Relaxed structures from a DFT study of interstitial W in InSe (R3m)

They can include metastable forms and reference structures, such as a clean host or a free molecule. Learned potentials proposed many of the starting structures, and made any amorphous part.

A periodic cell (In24Se24W, charge -2), relaxed in r2SCAN+rVV10 with forces of up to 0.12 eV/Å left:
49
Lattice="-8.0384 2.3205 -8.4174 -2.0096 -8.1217 -8.4174 -10.048 1.1602 8.4174" pbc="T T T"
In -10.133 -5.86 -14.112
Se -10.045 -3.56 -12.813
Se -12.041 -2.475 -10.222
Se -6.047 -5.928 -9.587
Se -10.057 -5.8 -9.626
Se -8.174 -2.178 -9.49
In -8.037 -4.606 -8.472
In -4.055 -4.678 -8.421
In -16.07 -4.574 -8.435
In -11.989 -4.46 -8.395
In -6.026 -1.132 -8.384
In -13.847 -0.95 -8.269
In -10.346 -0.896 -8.238
In -8.097 -4.783 -5.717
In -16.086 -4.58 -5.676
In -4.046 -4.758 -5.633
In -12.005 -4.536 -5.59
In -18.07 -1.203 -5.619
In -6.061 -1.175 -5.598
In -10.093 -1.173 -5.485
In -14.105 -1.14 -5.472
In -11.998 2.229 -5.536
Se -14.056 -5.763 -4.467
Se -8.058 -2.453 -4.454
Se -6.088 -5.822 -4.352
Se -3.947 -2.356 -4.417
Se -6.043 1.202 -4.445
Se -10.073 -5.772 -4.284
Se -14.107 1.192 -4.25
Se -16.122 -2.364 -4.246
Se -12.091 -2.314 -4.168
Se -9.96 1.124 -4.169
Se -6.168 -1.296 -2.219
Se -1.958 -1.003 -1.92
W -4.046 -2.282 -1.722
Se -12.028 -4.625 -1.212
Se -7.878 -4.542 -1.167
Se -14.031 -1.142 -1.198
Se -9.837 -1.121 -1.159
Se -16.095 2.355 -1.217
Se -12.001 2.358 -1.173
In -0.231 -0.081 -0.084
In -9.967 -3.464 0.018
In -11.909 -0.012 0.001
In -7.509 -0.033 0.017
In -4.479 -0.244 0.155
In -11.913 -0.027 2.78
In -8.137 -0.004 2.78
Se -10.062 -1.272 4.167

A periodic cell (In24Se24W), relaxed in HSE06:
49
Lattice="-8.0384 2.3205 -8.4174 -2.0096 -8.1217 -8.4174 -10.048 1.1602 8.4174" pbc="T T T"
In -10.125 -5.815 -14.106
Se -10.027 -3.51 -12.833
Se -12.055 -2.475 -10.254
Se -10.057 -5.817 -9.655
Se -8.178 -2.251 -9.552
Se -6.028 -5.981 -9.528
In -12.048 -4.522 -8.478
In -4.048 -4.679 -8.394
In -16.077 -4.573 -8.443
In -8.033 -4.646 -8.447
In -6.082 -1.173 -8.397
In -10.27 -1.036 -8.252
In -13.842 -1.035 -8.237
In -8.067 -4.657 -5.688
In -16.094 -4.586 -5.678
In -12.045 -4.545 -5.675
In -18.055 -1.207 -5.667
In -4.041 -4.693 -5.6
In -6.093 -1.139 -5.606
In -14.11 -1.179 -5.458
In -10.046 -1.149 -5.486
In -12.053 2.301 -5.47
Se -14.053 -5.725 -4.454
Se -10.081 -5.821 -4.45
Se -8.042 -2.386 -4.352
Se -6.059 1.218 -4.449
Se -6.086 -5.776 -4.349
Se -16.136 -2.359 -4.272
Se -12.056 -2.334 -4.253
Se -4.005 -2.299 -4.338
Se -14.085 1.165 -4.241
Se -10.008 1.179 -4.243
Se -6.139 -1.082 -1.859
Se -1.887 -1.085 -1.878
W -4.015 -2.318 -1.626
Se -12.058 -4.639 -1.235
Se -7.867 -4.538 -1.176
Se -14.11 -1.187 -1.217
Se -10.045 -1.165 -1.2
Se -16.092 2.327 -1.211
Se -12.057 2.321 -1.216
In -7.908 -0.072 -0.072
In -0.143 -0.063 -0.08
In -9.991 -3.524 -0.015
In -12.087 -0.014 0.016
In -4.008 -0.28 0.185
In -7.939 -0.03 2.732
In -11.997 0.045 2.8
Se -9.975 -1.179 3.949

A periodic cell (In24Se24W), relaxed in r2SCAN+rVV10:
49
Lattice="-8.0384 2.3205 -8.4174 -2.0096 -8.1217 -8.4174 -10.048 1.1602 8.4174" pbc="T T T"
In -10.119 -5.805 -14.093
Se -10.03 -3.501 -12.81
Se -12.063 -2.476 -10.254
Se -10.063 -5.823 -9.677
Se -6.03 -5.978 -9.557
Se -8.176 -2.262 -9.577
In -8.036 -4.656 -8.455
In -16.082 -4.582 -8.45
In -12.046 -4.522 -8.468
In -4.045 -4.675 -8.408
In -6.09 -1.173 -8.41
In -10.266 -1.036 -8.255
In -13.858 -1.039 -8.241
In -8.074 -4.667 -5.688
In -16.099 -4.574 -5.68
In -12.042 -4.552 -5.66
In -18.056 -1.205 -5.66
In -4.037 -4.693 -5.614
In -6.081 -1.137 -5.619
In -14.112 -1.178 -5.456
In -10.044 -1.146 -5.487
In -12.041 2.293 -5.464
Se -10.072 -5.816 -4.406
Se -14.065 -5.724 -4.439
Se -6.055 1.213 -4.43
Se -6.087 -5.777 -4.337
Se -8.043 -2.383 -4.345
Se -3.999 -2.297 -4.336
Se -16.138 -2.356 -4.236
Se -12.057 -2.333 -4.234
Se -14.089 1.17 -4.228
Se -9.993 1.181 -4.211
Se -6.146 -1.083 -1.861
Se -1.886 -1.08 -1.879
W -4.018 -2.316 -1.619
Se -12.056 -4.639 -1.256
Se -14.116 -1.185 -1.25
Se -7.868 -4.547 -1.205
Se -10.047 -1.167 -1.221
Se -16.096 2.326 -1.242
Se -12.051 2.33 -1.246
In -7.914 -0.074 -0.067
In -0.141 -0.06 -0.071
In -9.987 -3.528 -0.019
In -12.089 -0.007 0.002
In -4.004 -0.274 0.187
In -7.952 -0.019 2.743
In -11.98 0.042 2.787
Se -9.972 -1.184 3.977
